First-principles data

DFT-LDA gives the CsCrS2 (11-20) surface (R-3m, No. 166) (thickness t = 7.3 Å) (remark: doubtful: it includes the strain energy of another functional's geometry) a surface energy σ of 0.55 J m-2.
rev-vdW-DF2 gives a neutral Te vacancy (next to 3 V) in FeVTe4 (P-6m2) (24-atom cell) a mean density of states in a window of roughly ±0.4 eV centred on EF of 0.779 states/eV per atom, a spin polarization near EF of -8.26 %, a net spin magnetization integrated over the cell of 7.391 μB and a highest spin moment of any atom of 1.795 μB.
WC gives Bi2Sb2Se3Te3 (Pm, No. 6) (remark: doubtful: it includes the strain energy of another functional's geometry) a ΔEf of -0.21 eV/atom.
RPBE predicts that a (111) film of Ir (about 11 Å thick, with Pd for the outermost Ir) has an E_vac − EF of 4.87 eV.
DFT-LDA gives a 2D form of Si3H a calculated E_gap of 0.75 eV.
PET-OMAD-S (machine-learned potential) predicts that Ta2VN3 (P-6, No. 174) has a V/N of 10.5 Å³/atom.
optB88-vdW predicts that V_Ga^{×} (next to 2 As and 2 P) in Ga3Al2P4As (Imm2, No. 44) (30-site supercell) (remark: doubtful) has a net spin magnetization integrated over the cell of 0.444 μB and a highest spin moment of any atom of 0.116 μB.
MS2 predicts that Br_Se (site 2 of 3) in ZrSnSSe3 (P3m1, No. 156) (doped at 1 in 12, biaxially strained by -1% in the (0001) plane) has a calculated largest spacing between adjacent energy levels near the Fermi level of 0.471 eV and a calculated gap between the highest occupied and lowest unoccupied levels of 0.000 eV.
GGA-PBEsol gives a neutral Sc vacancy in AuCu3-type ScIn3 (Pm-3m) (32-atom cell) a mean density of states in a window of roughly ±0.4 eV centred on EF of 0.469 states/eV per atom.
GGA-PBE gives the CdPbSSe (11-20) surface (R3m, No. 160) (thickness t = 4.1 Å) an E_vac − E_CBM of 3.11 eV.
GGA-PBEsol predicts that Ag_Si (site 4 of 4) in SiO2 (P1, No. 1) (1 out of 8) (remark: doubtful: it includes the strain energy of another functional's geometry) has a substitution energy E_sub of 11.62 eV.
r2SCAN+D4 gives the (100) surface of β-Li2SO4 (P21/c) (8.1 Å film) a VBM depth below vacuum of 7.57 eV.
r²SCAN gives the NiFe (11-20) surface (R-3m, No. 166) (thickness t = 5.0 Å) a magnetic moment of 1.88 μ_B/atom.
In experiments on bulk GaN (zincblende, F-43m), the band gap is 3.3 eV (0 K, direct). DFT-LDA predicts that the zinc-blende GaN (110) surface (thickness t = 7.9 Å) has a calculated E_gap of 1.60 eV.
GGA-PBE predicts that O_i^{×} in MgCd5S3Se3 (P3m1, No. 156) (supercell size: 36 atoms, reference: pure elements) has an E_form of -0.03 eV.
DFT-LDA predicts that SnGe3 (R3m, No. 160) (remark: doubtful: it includes the strain energy of another functional's geometry) has a ΔEf of 0.06 eV/atom.
PBE+D3(BJ) gives HfTe2 (P-3m1) a V/N of 28.4 Å³/atom.
DFT-LDA predicts that the (110) surface of CoAl3 (P4/mmm) (7.8 Å film) (remark: doubtful: it includes the strain energy of another functional's geometry) has a surface energy σ of 1.87 J m-2.
r2SCAN+rVV10 predicts that In_Ga^{×} (next to 1 As and 3 P) in InGaPAs (P3m1, No. 156) (supercell size: 32 atoms, reference: pure elements) (remark: doubtful: it includes the strain energy of another functional's geometry) has an E_form of 0.04 eV.
mBJ predicts that Hf substituting for Lu in RbLuO2 (R-3m) (25% Hf) has a calculated largest spacing between adjacent energy levels near the Fermi level of 4.782 eV and a calculated gap between the highest occupied and lowest unoccupied levels of 0.000 eV.
GGA-PBE gives the perovskite NaZnF3 (001) surface (thickness t = 10.8 Å) a calculated E_gap of 3.79 eV.
GGA-PBEsol gives a neutral Cu interstitial in Ge11Si (P3m1) (36-atom cell, Ge-rich) an E_form of 1.32 eV.
GGA-PBEsol predicts that Sn_Ti in corundum-type Ti2O3 (R-3c, No. 167) (25% Sn doping) has an a-axis lattice constant of 5.306 angstrom, a c-axis lattice parameter of 13.79 angstrom, an average distance from the dopant site to its 6 nearest neighbors of 2.451 angstrom and a change in average atomic volume of 9.874 %.
GGA-PBEsol gives the delta-NbNi3 (100) surface (thickness t = 6.3 Å) a surface energy σ of 2.45 J m-2.
Experimentally, TiC (Fm-3m) has a volume of 10.13 Å³/atom (diffraction). SevenNet-0 (machine-learned potential) predicts that TiC (I4/mmm, No. 139) has a V/N of 10.2 Å³/atom.
PBE+D3(BJ) gives a 2D form of Zn2PBr (R3m, No. 160) (1L) a cleavage energy Ecl of 0.30 J m-2.
GGA-PBEsol gives the (10-10) surface of CsTaTe3 (P63/mmc) (20.7 Å film) an E_vac − EF of 3.76 eV.
In experiments on the (001) surface of Fe (Im-3m), the work function is 4.67 eV ((001) face). RPBE gives the bcc Fe (001) surface (thickness t = 14.2 Å) an E_vac − EF of 3.19 eV.
GGA-PBE gives the PtNiSi2 (010) surface (Pmc21, No. 26) (thickness t = 5.9 Å) (remark: doubtful) a Fermi-level density of states of 0.880 states/eV per atom.
In experiments on bulk Sn3N4 (γ, spinel, Fd-3m), the band gap is 1.55 eV. GGA-PBEsol gives the β-Sn3N4 (0001) surface (thickness t = 3.4 Å) a calculated E_gap of 1.23 eV.
PET-OMAD-S (machine-learned potential) gives Cu_i^{×} in InGa3SeS3 (P3m1, No. 156) (supercell size: 32 atoms, reference: pure elements) (remark: doubtful: it includes the strain energy of another functional's geometry) an E_form of 1.03 eV.
PET-OMAD-S (machine-learned potential) predicts that InGa2Sb2Bi (P3m1, No. 156) has a V/N of 31.6 Å³/atom.